{"formula": "C14N2H6SeS", "sg": "P1", "case": "at 1.5 GPa", "xc": "r²SCAN+D3(BJ)", "volume [Å³/atom]": 10.3}
{"formula": "As5P3", "sg": "P1", "case": "P1 order with 42% unlike pairs", "xc": "r²SCAN+D3(BJ)", "volume [Å³/atom]": 22.0}
{"formula": "TiAu4Zn3", "sg": "P4/mmm", "xc": "DFT-PBEsol", "volume [Å³/atom]": 15.7}
{"formula": "Fe₅RuPd₄", "sg": "Cmmm, no. 65", "case": "-3% (100) biaxial strain", "xc": "DFT-PBEsol", "volume [Å³/atom]": 12.6}
{"formula": "ScRh₄In₃", "sg": "Pmmm, no. 47", "case": "ε_[010] = +3%, uniaxial", "xc": "DFT-PBEsol", "volume [Å³/atom]": 16.4}
{"formula": "InAlPSb", "sg": "P3m1", "xc": "DFT-PBEsol", "volume [Å³/atom]": 27.2}
{"formula": "VTi₂Si₃C₆", "sg": "P3m1, no. 156", "case": "2 GPa", "xc": "DFT-PBEsol", "volume [Å³/atom]": 11.2}
{"formula": "TiNiAl₆", "sg": "C2, no. 5", "case": "ε_[100] = -1.6%, uniaxial", "xc": "DFT-PBEsol", "volume [Å³/atom]": 14.6}
{"formula": "C₅H₅NO₃S", "sg": "P2₁/c, no. 14", "xc": "r²SCAN+D3(BJ)", "volume [Å³/atom]": 9.5, "experimental value": "volume 10.26 Å³/atom (298 K, diffraction)"}
{"formula": "Bi₂PS₂", "sg": "C2/m, no. 12", "xc": "LAK", "volume [Å³/atom]": 27.5}
{"formula": "InSe", "sg": "I4/mmm", "case": "-1% biaxial strain in the (110) plane", "xc": "PET-MAD-S 1.6 (machine-learned potential)", "volume [Å³/atom]": 24.5}
{"formula": "MgAl₂Se₂S₂", "sg": "C2, no. 5", "xc": "DFT-PBEsol", "volume [Å³/atom]": 23.1}
{"formula": "rutile VO2", "sg": "P42/mnm", "case": "-2.4% uniaxial strain along [110]", "xc": "DFT-PBEsol", "volume [Å³/atom]": 9.5, "experimental value": "unstrained VO2 (P42/mnm): volume 9.77 Å³/atom (diffraction)"}
{"formula": "In₂Pb₇", "sg": "P3̄1m, no. 162", "xc": "SevenNet-0 (machine-learned potential)", "volume [Å³/atom]": 31.1}
{"formula": "Ba2SrAl2SnSe9", "sg": "P-3m1", "xc": "DFT-PBEsol", "volume [Å³/atom]": 26.1}
{"formula": "ordered Zr₀.₅Hf₀.₅S₁.₇₅Se₀.₂₅", "sg": "Cm, no. 8", "case": "4 GPa", "xc": "DFT-HSE06", "volume [Å³/atom]": 21.9}